Task: estimate the HSE result for Bi2 O5 Sr2 [#62].
Answer: computed direct band gap 3.34 eV

Q: What does HISS give for cubic BaZrO3 (r²SCAN-relaxed geometry)?
A: The computed direct band gap is 5.82 eV.
In the lab, it shows a smallest direct gap of 4.86 eV (cubic perovskite, UV-visible transmittance).

Q: What does DD-RSH-CAM with spin-orbit coupling give for Ba2 O18 Te3 V4 [#15] (r²SCAN-relaxed geometry)?
A: The computed direct band gap is 5.65 eV.

Task: estimate the HSEsol result for vysotskite (PdS).
Answer: computed direct band gap 1.15 eV
When it is measured, the band gap is 1.6 eV.

Q: What does r2SCAN0 give for galena (PbS) [Fm-3m]?
A: The computed direct band gap is 1.55 eV.
In experiments on it, the smallest direct gap is 0.41 eV (rocksalt, 300 K, direct).

Q: What does r2SCANh give for KAsSe2 [Cc] (on the r2SCAN+rVV10 structure)?
A: The computed direct band gap is 2.42 eV.

Task: estimate the PBE0 result for perovskite BaZrS3 [#62].
Answer: computed direct band gap 2.47 eV
Experimentally, it has a band gap of 1.83 eV (distorted perovskite, powder, diffuse reflectance and transmittance).

Q: What does LC-ωPBE give for Na2MnGe2Se6 [I4/mcm] (on the r2SCAN+rVV10 structure)?
A: The computed direct band gap is 7.15 eV.